MS0 run on Cr1 F6 Sr1 in R-3m, (11-20)-oriented surface, 3.6 Å slab finished: ionization energy = 8.14 eV
r²SCAN+D3(BJ) run on Ga1 S1 in C2/m, nanosheet, 3-layer slab finished: ionization energy = 5.98 eV; vs experiment: Ga1 S1 (P63/mmc): ionisation energy 6.5 eV (ultraviolet photoemission in ultrahigh vacuum)
r²SCAN+rVV10 run on Cr1 O5 P1 in P4/n, nanosheet, 2-layer slab finished: ionization energy = 7.65 eV
LDA run on Cd2 Mg1 Se3 in C2/m, (110)-oriented surface, 11.2 Å slab finished: ionization energy = 5.18 eV
HSE06 run on Ag1 Cs3 F4 in Immm, (100)-oriented surface, 10.1 Å slab finished: ionization energy = 4.28 eV
r²SCAN run on As1 Se3 Ti3 in P6_3/m, (0001)-oriented surface, 7.0 Å slab finished: ionization energy = 4.59 eV
r²SCAN+D3(BJ)-ATM run on Li2NbO3 in C2/m, (010) surface, 4.4 Å film finished: ionization energy = 4.94 eV
r²SCAN run on H1 N1 Sr1 in Cmcm, (010)-oriented surface, 12.6 Å slab finished: ionization energy = 2.31 eV
rVV10 run on Re2 S1 Se1 Te2 in P-1, nanosheet, 1 layer thick finished: ionization energy = 5.07 eV
HSE06 run on CrAlF6 in R-3, (11-20) surface, 7.4 Å film finished: ionization energy = 10.11 eV
r²SCAN run on F5 K4 Rb1 in C2/m, (010)-oriented surface, 7.6 Å slab finished: ionization energy = 5.85 eV
HSE06 run on Ba2 O6 Sr1 W1 in C2/m, (010)-oriented surface, 6.0 Å slab finished: ionization energy = 5.29 eV
PBEsol run on K1 Rh1 Se2 in R-3m, (11-20)-oriented surface, 7.7 Å slab finished: ionization energy = 3.71 eV
HSE06@PBE run on Pb4 S1 Te3 in C2/m, (100)-oriented surface, 21.8 Å slab finished: ionization energy = 5.32 eV
r²SCAN+D3(BJ) run on As1 Cl1 Se1 in P6_3mc, nanosheet, 1 layer thick (remark: doubtful) finished: ionization energy = 7.04 eV
r²SCAN run on CaZnSbH in R3m, (11-20) surface, 8.6 Å film finished: ionization energy = 4.44 eV
PBEsol run on Cl1 Nd1 Te1, (001) surface slab, thickness ≈ 8 Å finished: ionization energy = 5.64 eV
HSE06 run on Ba1 N2 Zr1 in P4/nmm, (100)-oriented surface, 6.2 Å slab finished: ionization energy = 3.15 eV
HISS+SOC run on Au1 O1 Y1 in P4/nmm, (100)-oriented surface, 9.5 Å slab finished: ionization energy = 3.79 eV
r²SCAN+rVV10 run on NaTl2CrCl6 in P-3m1, (10-10) surface, 11.9 Å film finished: ionization energy = 6.56 eV
r²SCAN run on PbSnS3 in Pnma, (010) surface, 3.9 Å film finished: ionization energy = 6.45 eV
LDA run on KSnF3 in R-3, (10-11) surface, 5.3 Å film finished: ionization energy = 5.41 eV
HSE06 run on Ag1 Fe1 O2 in C2/c, (001)-oriented surface, 7.4 Å slab finished: ionization energy = 5.68 eV
HSEsol run on Cl6 Rb2 Re1 in Fm-3m, (111)-oriented surface, 5.7 Å slab (remark: not the ground state) finished: ionization energy = 6.54 eV
SCAN+rVV10 run on As1 S1 Sc1 in P4/nmm, (100)-oriented surface, 10.9 Å slab finished: ionization energy = 5.12 eV
BEEF-vdW run on Al1 As5 In4 in I-4, (100)-oriented surface, 14.2 Å slab finished: ionization energy = 4.82 eV
PBEsol run on Li2BrI in I-42d, (110) surface, 6.4 Å film finished: ionization energy = 6.57 eV
HSE06 run on Be1 Se1 Te2 Zn2 in P3m1, (11-20)-oriented surface, 8.2 Å slab finished: ionization energy = 6.00 eV
PBEsol run on C2 Si1 Ti1 in P-4m2, (100)-oriented surface, 14.3 Å slab finished: ionization energy = 4.35 eV
r²SCAN+D3(BJ)-ATM run on ZnAlNO in Pca21, (100) surface, 11.0 Å film finished: ionization energy = 5.67 eV
HSE06 run on RbNaO in P4/nmm, (100) surface, 10.1 Å film finished: ionization energy = 2.98 eV
r²SCAN run on CdAlSbS in R3m, (11-20) surface, 10.6 Å film finished: ionization energy = 5.36 eV